crystal	symmetry	system	theory	average volume per atom [Å³/atom]	experiment
Ba2Au2Te2S	R-3m	-	PBE	33.5	-
cubic perovskite RbMgF3	Pm-3m	-	r2SCAN	13.4	-
tetragonal FeI2F	P42/mmc	-	r²SCAN+rVV10	26.7	-
orthorhombic KRuO3	Cmcm	-	r2SCAN	13.4	-
B2 HoMg	-	-	r2SCAN	26.9	volume = 26.54 Å³/atom (diffraction)
orthorhombic TiCrB2	Pmc21	-	r2SCAN	9.3	-
monoclinic Ni2HfTe3	P21/m	-	r²SCAN+rVV10	23.8	-
WMoNi2Ir2	P21/m	-	LDA	13.0	-
NaGeH3	P213	-	r2SCAN	16.8	-
FeTaO4	I41md	-	r²SCAN+rVV10	11.0	-
Li9Rh7B4	Cmmm	-	r2SCAN	11.5	-
orthorhombic K2Pt2Bi	Immm	-	r2SCAN	27.7	-
HfAuAl	R3m	-	r2SCAN	19.2	-
rhombohedral Sn4As3	R-3m	-	r²SCAN+rVV10	24.9	volume = 24.76 Å³/atom (diffraction)
MoGeSi	P4/mmm	no spin	r2SCAN	14.2	-
hexagonal BaRh3Pb2	P6/mmm	-	r2SCAN	22.2	-